Simulation summary

[r2SCAN] Heusler Pd2MnGe: cell volume per atom = 14.8 Å³/atom
[r2SCAN] orthorhombic strontium tetraborate (Pmn21): cell volume per atom = 8.4 Å³/atom [observed: volume = 8.42 Å³/atom (diffraction)]
[r2SCAN] monoclinic Zr-Ni compound Zr2Ni7 (C2/m): cell volume per atom = 12.6 Å³/atom [observed: volume = 12.76 Å³/atom (diffraction)]
[r2SCAN] Na3SbTe3 (P213): cell volume per atom = 32.0 Å³/atom
[r2SCAN+rVV10] orthorhombic barium indium aluminum telluride (BaInAlTe4) (I222): cell volume per atom = 36.2 Å³/atom
[r2SCAN+rVV10] monoclinic KNa3Al4Si4O16 (P21): cell volume per atom = 12.7 Å³/atom [observed: KNa3Al4Si4O16 (P63): volume = 13.02 Å³/atom (diffraction)]
[r2SCAN+U] orthorhombic calcium manganese oxide (Ca3Mn2O7) (Cmc21): cell volume per atom = 11.1 Å³/atom [observed: volume = 11.10 Å³/atom (298 K, diffraction)]
[r2SCAN] tetragonal V-Cr-Ru compound V5Cr4Ru (P4/mmm), spin-restricted: cell volume per atom = 12.4 Å³/atom
[r2SCAN] La2O (R-3m): cell volume per atom = 26.2 Å³/atom
[r2SCAN] rhombohedral zinc rhodium fluoride (ZnRhF6) (R-3): cell volume per atom = 12.2 Å³/atom
[r2SCAN+U] tetragonal Sr2ZnTeO6 (I4/m): cell volume per atom = 12.6 Å³/atom
[r2SCAN] FeNiPt6 (P4/mmm): cell volume per atom = 14.5 Å³/atom